Within r2SCAN, Al₂₄AgTi₇ [P4/mmm, tetragonal] is found to have a ρ of 3.60 g/cc, a decomposition energy (negative if stable) of 25 meV atom⁻¹, an atomisation energy per atom of 4.17 eV/atom and an electronic density of states at the Fermi level N(E_F) of 0.33 per eV per atom.
VTlO₃ [Pbcm, orthorhombic] was studied in evGW0 from r2SCAN, where its lowest direct quasiparticle bandgap at the evGW₀ level equals 5.19 eV.
InSiSe3 [R-3] was studied in the study of doping limits (r2SCAN+rVV10, against HSE06's band edges), where its p-type dopability limit above the valence band edge equals 0.22 eV and its E_C − E_F at the n-type doping limit equals -0.404 eV.
PdHfTe2 [P21/c] was studied in r2SCAN+rVV10, where its G-modulus equals 14 GPa and its Young's modulus of elasticity equals 36 GPa.
Within r2SCAN, the (110) surface of HfNb6Mo2 [C2/m] is found to have a workfunction of 3.65 eV.
When CdPdGd (P-62m) is measured, the volume is 21.67 Å³/atom (diffraction). Within r2SCAN, CdPdGd [P6̄2m, hexagonal] is found to have an average volume per atom of 22.0 Å3/atom.
Within HSE06, Li₂SiTe₃ [Cc, monoclinic] is found to have a net magnetic moment μ of 0.00 Bohr magnetons per atom.
In₂MgS₄ [P4₁22, tetragonal] was studied in HSE06, where its computed energy gap equals 2.11 eV.
C15 CaPt2 [Fd-3m] was studied in RPBE (remark: −1.32 eV on another face), where its RPBE-calculated ΔE_ads(H) − ΔE_ads(CH₃) equals -0.82 eV.
BiAg₃Te₄ [P1̄, triclinic] was studied in r2SCANh, where its net magnetic moment μ equals 0.00 Bohr magnetons per atom.
Within r2SCAN, a (041)-oriented surface of Pd₅MnMg₂ [Pbam, orthorhombic] (remark: on (041), with the saddle 0.45 eV below the gas) is found to have a r2SCAN H₂S(g) dissociative chemisorption barrier of 0.00 eV.
Within r2SCAN, Zn₄KP₃ [R3̄m, rhombohedral] is found to have a formation energy from the elements of -0.41 eV/atom.